DFT results

Within Boltzmann equation in the hybrid HSE06, monoclinic copper(II) fluoride is found to have a proportion of κ_lat carried by interband phonon tunnelling at room temperature in HSE06 of 5.05 % and a mean relative phonon linewidth at room temperature (HSE06) of 3.0 %.
Within r2SCAN meta-GGA, Eu3Si6O9N4 in P3 is found to have a crystallographic density D_x of 4.79 g cm⁻³, a formation energy with respect to competing phases of 12 meV atom⁻¹ and a cohesive energy per atom of 6.19 eV atom⁻¹.
Within r2SCAN+rVV10, La2S3 in Pnma is found to have an E_f of -2.54 eV atom⁻¹. As measured, La2S3 (Pnma) has a formation enthalpy of -1184.1 kJ/mol (rhomb, 298 K).
Within r2SCAN meta-GGA, Bi2SiO5 in Cmc21 is found to have an electronic dielectric constant of 4.56, a min. optical phonon freq. (Γ point) of 54 cm-1, a highest zone-centre phonon wavenumber with the longitudinal-optical (LO) correction of 1076 cm-1 and a mean polar phonon frequency of 80 cm-1.
Within r2SCAN meta-GGA, SrCdBi2 in I4/mmm is found to have a bulk elastic modulus of 35 GPa.
Cs3FeO3 in P21/c was studied in Boltzmann equation in r2SCAN, where its off-diagonal share of the lattice thermal conductivity at room temperature from r2SCAN Boltzmann transport equals 43.21 % and its mean relative phonon linewidth at room temperature (r2SCAN) equals 6.4 %.
Within r2SCAN+rVV10, the Hf2Zn (103) surface in I4/mmm is found to have a WF of 4.45 eV.
BaNiIn2 in Cmcm was studied in r2SCAN meta-GGA, where its modulus of elasticity in shear equals 25 GPa and its E equals 63 GPa.
Sr3Fe3NbSi2O14 in P321 was studied in r2SCAN+U, where its cell volume per atom equals 13.4 Å^3/atom.
Mg2AgAlPo4 in I-42m was studied in r2SCAN meta-GGA, where its total magnetic moment per atom equals 0.00 μB per atom.
Within r2SCAN meta-GGA, CaLaMgTaO6 in Pc is found to have a modulus of elasticity in shear of 84 GPa and an E of 213 GPa.
Within r2SCAN+rVV10, Ca4Al2Si2O11 in C2/c is found to have a cell volume per atom of 10.7 Å^3/atom.
CsPN2 in Cmce was studied in HSE06 hybrid DFT, where its computed E_gap equals 4.30 eV.
Nb3S2 in I4/mmm was studied in rev-vdW-DF2, where its E_f equals -0.81 eV atom⁻¹.
Within HSE06 hybrid DFT, antiperovskite Ca3SnO in Pm-3m is found to have a total magnetic moment per atom of 0.00 μB per atom.
L21 Cu2ZrAl was studied in r2SCAN meta-GGA, where its modulus of elasticity in shear equals 56 GPa and its E equals 148 GPa.
Within HSE06 hybrid DFT, ThO2 in Fm-3m is found to have an electronic dielectric constant of 4.28, a min. optical phonon freq. (Γ point) of 271 cm-1 and a highest zone-centre phonon wavenumber with the longitudinal-optical (LO) correction of 589 cm-1. Experiment gives it an electronic permittivity of 4.3 (square of refractive index above lattice frequencies).
Tl2HfTe3 in P21/m was studied in r2SCAN meta-GGA, where its crystallographic density D_x equals 7.85 g cm⁻³, its formation energy with respect to competing phases equals -5 meV atom⁻¹ and its cohesive energy per atom equals 3.58 eV atom⁻¹.
Within HSE06 hybrid DFT, K2Mg2Si2O7 in P-31m is found to have a computed E_gap of 7.08 eV.
Within Boltzmann equation in r2SCAN+rVV10, with In's mass set to 69.7, ordered In0.5Al0.5Sb in P-4m2 (temperature: 300, mass of: In, mass: 69.7) is found to have a relative coherence contribution to the lattice thermal conductivity at room temperature (BTE, r2SCAN, one element's mass changed) of 0.19 %, a four-phonon contribution to the total scattering rate of heat-carrying phonons at room temperature with one element's mass modified (BTE, r2SCAN) of 25.7 %, a phonon mean free path at 50% cumulative lattice thermal conductivity at room temperature (BTE, r2SCAN, one element's mass changed) of 471.7 nm, a lattice thermal conductivity along the a axis at room temperature from the Boltzmann transport equation in r2SCAN with the atomic mass of one element changed of 25.42 W/m-K, a κ_l,b (300 K, BTE, r2SCAN, mass substitution on one element) of 25.42 W/m-K and a c-axis lattice thermal conductivity at room temperature from the Boltzmann transport equation in r2SCAN with the atomic mass of one element altered of 21.23 W/m-K.
Within Boltzmann equation in r2SCAN, CaIn10O16 in R3m is found to have a r2SCAN Boltzmann-transport lattice thermal conductivity anisotropy (highest/lowest direction) at room temperature of 1.10, a κ_lat along the lowest-conductivity axis (T = 300 K, BTE, r²SCAN) of 5.34 W/m-K, a mean relative phonon linewidth at room temperature (r2SCAN) of 1.8 % and an average lattice thermal conductivity at room temperature from the Boltzmann transport equation with r2SCAN of 5.71 W/m-K.
NiGeSb in P21/c was studied in r2SCAN+rVV10, where its width of the hyperbolic energy window equals 0.00 eV, its chroma C* equals 1, its color coordinate L* equals 82, its a* (+ red, − green) equals 1, its b* equals -1 and its lowest principal plasma energy equals 2.15 eV.
ordered GeSe0.5S0.5 in Pmc21 was studied in HSE06 hybrid DFT, where its computed minimum direct band gap equals 1.62 eV. Experimentally, GeSe0.5S0.5 (alloy, Pnma) has a smallest direct gap of 1.38 eV (polarised absorption and photoreflectance).
Within r2SCAN meta-GGA, the Li3Mg4Ni (102) surface in P4/mmm is found to have a WF of 3.20 eV.